Computed values

With hybrid DFT (HSE06), we obtain for As2FMnTa (Ima2) a calculated energy band gap of 0.00 eV.
Calculations on CaN2Ti (P2/c) with DFT (r2SCAN) yield a calculated energy band gap of 0.54 eV.
Calculations on magnesium peroxide (MgO2) (Pa-3) with PBE0 yield a calculated energy band gap of 7.34 eV. Experiment gives MgO2 (Pa-3) an optical gap of 4.41 eV (nanostructure, UV-Vis absorption).
With DFT (r2SCAN), we obtain for BBeNaP2 (I-4m2) a calculated energy band gap of 0.51 eV.
Calculations on AuCu3I6 (C2/m) with hybrid DFT (HSE06) yield a calculated energy band gap of 0.46 eV.
Calculations on lead hydroxide (Pb(OH)2) (Fdd2) with hybrid DFT (HSE06) yield a calculated energy band gap of 4.67 eV.
With hybrid DFT (HSE06), we obtain for Br5Cs4Rb (R-3m) a calculated energy band gap of 5.68 eV.
Calculations on O6Ti2V (C2/m) with r²SCAN+U+rVV10 yield a calculated energy band gap of 1.30 eV.